formula; space group; case; method; remark; result; lab value
Zn₂TaNb₃Ge₄Sb₂; I4mm; -; DFT-PBEsol; -; electronic DOS in a window of about ±0.4 eV centered on the Fermi energy 0.605 states/eV per atom; -
KLaTi₂O₆; Amm2; -; DFT-PBEsol; doubtful: it includes the strain energy of another functional's geometry; enthalpy of formation -3.1 eV/atom; -
TiO₂(B); -; -; MACE-MPA-0 (machine-learned potential); -; volume per atom 12 Å³ per atom; TiO2 (P42/mnm): volume 10.41 Å³/atom (diffraction)
BiRuO₃; R3c; -; DFT-PBEsol; -; electronic DOS in a window of about ±0.2 eV centered on the Fermi energy 0.705 states/eV per atom; -
anti-NiAs-type NbN; -; -; WC; -; "electronic DOS in a window of about ±0.2 eV centered on the Fermi energy 0.206 states/eV per atom; avg. Fermi velocity vF 4.527 10⁵ m/s"; -
TiTeSe; P3m1; -; optB88-vdW; -; volume per atom 26 Å³ per atom; -
Li2TaNbO6; P4/m; -; hybrid DFT (HSE06); -; calculated VBM–CBM gap 3.3 eV; -
GeSiO₄; I4̄; -; HSE06@PBE; -; calculated VBM–CBM gap 6.3 eV; -
Cu₂GaAlO₄; P3̄m1; -; DFT (LDA); -; electron effective mass m* 0.53 m0; -
MnNiSSe; Pmc21; +0.5% uniaxial strain along [100]; DFT-PBEsol; -; volume per atom 17 Å³ per atom; -
PdPtNi6Si8; Pm; -; MACE-MPA-0 (machine-learned potential); -; frequency of the lowest Γ-point optical mode (negative values denote imaginary frequencies) 73.90 1/cm; -
ReIrCu₂N₆; R3̄; pressure: 12 GPa; DFT-PBEsol; -; "unit-cell edge length a 5.029 angstrom; length of lattice vector c 13.25 angstrom; ρ_calc 10.12 g/cm³; mean nearest-neighbour distance 1.918 angstrom; shortest Re–X distance (X in the first shell) 1.957 angstrom; distance from rhenium to the furthest atom in its first coordination sphere 1.957 angstrom"; -
SnGe₃S₄; Cm; -; PET-OMAD-S (machine-learned potential); -; incompressibility 33 GPa; -
Al₅GaP₆; P31m; (0001) plane strained biaxially by +0.8%; DFT-PBE; -; frequency of the lowest Γ-point optical mode (negative values denote imaginary frequencies) 98.32 1/cm; -
GeSi₃; Cm; [001] axis strained uniaxially by +2%; MACE-MPA-0 (machine-learned potential); -; volume per atom 23 Å³ per atom; -
HfSiO4; I-4m2; -; DFT (LDA); -; volume per atom 11 Å³ per atom; HfSiO4 (I41/amd): volume 10.73 Å³/atom (diffraction)
orthorhombic ZnSiN₂; -; pressure: 15 GPa; DFT-PBEsol; -; electron effective mass m* 0.37 m0; -
ScBN₂; R3m; -; DFT-PBEsol; -; "frequency of the lowest Γ-point optical mode (negative values denote imaginary frequencies) 165.0 1/cm; orientationally averaged electronic relative permittivity εr,∞ 7.865; n∞ (orientational average) 2.804; linear birefringence (e-ray index minus o-ray index) -0.055"; -
InAl₂Bi₃; I4̄m2; -; DFT-PBE; doubtful: it includes the strain energy of another functional's geometry; enthalpy of formation 0.0 eV/atom; -
Ru₂Co₄NiPt; P2/m; (010) plane strained biaxially by -1.5%; DFT-PBE; -; calculated VBM–CBM gap 0.0 eV; -
FeGa₂S₄; -; 2D sheet; DFT-PBEsol; not the ground state; "unit-cell edge length a 3.603 angstrom; mean nearest-neighbour distance 2.291 angstrom; geometric thickness (center to center of the outermost atoms) 9.106 angstrom; shortest S–X distance (X in the first shell) 2.234 angstrom; distance from sulfur to the furthest atom in its first coordination sphere 2.427 angstrom"; -
Zn₂HfGeO₆; R3; pressure: 4 GPa; DFT (r2SCAN); -; volume per atom 10 Å³ per atom; -
AlB2-type TiB₂; P6/mmm; -; DFT-PBEsol; -; electronic DOS in a window of about ±0.2 eV centered on the Fermi energy 0.128 states/eV per atom; -
LuTiO₃Cl; C2/m; (010) plane strained biaxially by -0.8%; PET-MAD-S 1.6 (machine-learned potential); -; "strain-induced change in total energy 0.907 meV atom⁻¹; mean in-plane stress σ∥ (positive = tensile) -1.260 GPa"; -
CoPt2NiSi2; R3m; at 3 GPa; WC; -; electronic DOS in a window of about ±0.2 eV centered on the Fermi energy 0.646 states/eV per atom; -
TaIrCo2; P4/mmm; +1.12% shear strain between [110] and [001]; DFT-PBE; without LO-TO splitting; ω_max(Γ) 235 1/cm; -
Ga₃As₂N; Cc; -; PET-OMat-S (machine-learned potential); -; volume per atom 19 Å³ per atom; -
Ge₇Si₃; R3m; [0001] axis strained uniaxially by +4.5%; DFT-PBEsol; -; "strain-induced change in total energy 20.10 meV atom⁻¹; applied uniaxial stress (σ > 0 for tension) 6.156 GPa"; -
Sn₂PtS₅Se; Cm; (100) plane strained biaxially by +3%; GW (G0W0@PBE); -; calculated lowest direct bandgap 1.704 eV; -
ScTaO₄; Pmn2₁; -; DFT-PBEsol; without LO-TO splitting; ω_max(Γ) 981 1/cm; -
CsPbFBr₂; P4/mmm; [110] axis strained uniaxially by -1.5%; DFT (LDA); -; "mh* (harmonic average over directions) 0.156 m0; strain-induced change in total energy 0.386 meV atom⁻¹; applied uniaxial stress (σ > 0 for tension) -0.224 GPa"; -
Sc2GeTiO7; Cm; -; DFT (r2SCAN); -; ⟨dNN⟩ (Ti site, 4-fold coordination) 1.832 angstrom; -